DFT results

Formula & Symmetry & Case & Method & Calculated band gap [eV] & measured \\
\hline
MgScNO & Pmma & - & HSE & 3.30 & - \\
SnCdAg$_{2}$S$_{2}$Se$_{2}$ & No. 5 & - & HSE & 1.08 & - \\
chalcopyrite GaAgS$_{2}$ & - & - & HSE & 2.23 & band gap 2.75 eV (chalcopyrite) \\
BaMn2PAs & I4mm & - & M06-SX & 0.00 & - \\
Nb$_{4}$N$_{5}$ & No. 87 & ε_[100] = +0.75%, uniaxial & HSEsol & 0.00 & - \\
GaIn$_{2}$P$_{3}$ & No. 119 & -1.5% isotropic strain within the (001) plane & HSE & 1.68 & - \\
GaBP$_{2}$ & No. 115 & ε_[100] = +0.8%, uniaxial & HSEsol & 1.11 & - \\
NaAsSe$_{2}$ & No. 160 & - & PBE0 & 1.69 & NaAsSe2 (gamma, monoclinic Pc): band gap 1.87 eV (powder, 300 K, diffuse reflectance) \\
Pb$_{2}$GeSn & No. 25 & at 4.5 gigapascals & GGA-PBEsol & 0.00 & - \\
ZnO & - & ε_[11-20] = -1%, uniaxial & WC & 0.64 & unstrained ZnO (P63mc): band gap 3.44 eV \\
GaP & No. 136 & - & DFT-LDA & 1.01 & GaP (F-43m): band gap 2.24 eV (300 K) \\
W$_{3}$Ta$_{2}$Ti & No. 38 & - & HSE & 0.00 & - \\